Calculated properties

r²SCAN gives La2Si3 [Imm2] a bulk modulus of 70 GPa.
r²SCAN predicts that LuMg2 [Cmcm] has a bulk modulus of 44 GPa.
r²SCAN predicts that Ni4ZnGa3 [Cmmm] has a bulk modulus of 174 GPa.
r²SCAN gives Tb6Zr6N11 [C2/m] a bulk modulus of 192 GPa.
r2SCAN+rVV10 predicts that Zn2InGaSb2Te2 [P1] has a bulk modulus of 49 GPa.
r²SCAN predicts that Pd9Au2Hg2InSb2 [Amm2] has a bulk modulus of 136 GPa.
r²SCAN predicts that VCoPo [F-43m] has a bulk modulus of 74 GPa.
r2SCAN+rVV10 gives Ag10Te [I4/mmm] a bulk modulus of 94 GPa.
r²SCAN predicts that Ca6Nb21C26 [Fm-3m] has a bulk modulus of 238 GPa.
r²SCAN predicts that NaCa12BiSn4Te18 [P4/mmm] has a bulk modulus of 40 GPa.
r2SCAN+rVV10 gives KLaCu2Sb2S6 [Pmn2_1] a bulk modulus of 37 GPa.
r2SCAN+rVV10 predicts that CaMg3Se4 [P4/mmm] has a bulk modulus of 63 GPa.
r2SCAN+rVV10 predicts that orthorhombic lithium indium selenide has a bulk modulus of 35 GPa.
r²SCAN gives Zr2Co5GeB2 [P4/mbm] a bulk modulus of 202 GPa.
r2SCAN+rVV10 gives SrCa2Ru2O7 [Cmc2_1] a bulk modulus of 170 GPa.
r²SCAN predicts that LiInN [P6_3/mmc] has a bulk modulus of 94 GPa.
r²SCAN predicts that B2O3 (boron trioxide) [P1] has a bulk modulus of 21 GPa. When B2O3 (amorphous) is measured, the bulk modulus is 12.1 GPa (293 K).
r²SCAN gives Ruddlesden–Popper SrDy2Al2O7 a bulk modulus of 193 GPa. In experiments on it, the bulk modulus is 188 GPa (polycrystal, sound velocity).
r²SCAN predicts that Ag4Hg4V3O12(AsO4) [P2] has a bulk modulus of 61 GPa.
r²SCAN predicts that MoPt2 [Immm] has a bulk modulus of 296 GPa.
r2SCAN+rVV10 gives ZnGa2SnAs4 [I-42m] a bulk modulus of 70 GPa.
r²SCAN predicts that Sc4SbSe2 [Cmcm] has a bulk modulus of 81 GPa.
r²SCAN predicts that ScZrNbAl3 [R3m] has a bulk modulus of 111 GPa.
r²SCAN predicts that BaCuGa [P2_13] has a bulk modulus of 46 GPa.